Calculated properties

formula & space group & case & theory & result & experiment \\
\hline
hexagonal HgO & - & +0.8% uniaxial strain along [0001] & r2SCAN+D3(BJ) & atomic volume 16.3 A^3/atom & unstrained HgO (Imm2): volume 16.13 Å³/atom (diffraction) \\
CsO$_3$RbSn$_2$ & R-3m & -0.8% biaxial strain in the (10-10) plane & HSE06 hybrid DFT & c 16.20 Å; mass per unit volume 4.751 g/cc; mean nearest-neighbour (NN) spacing 2.358 Å; shortest Sn–neighbor distance in the first coordination shell 2.044 Å; maximum first-shell bond length around tin 2.050 Å; lattice strain perpendicular to the (10-10) planes 0.273 % & - \\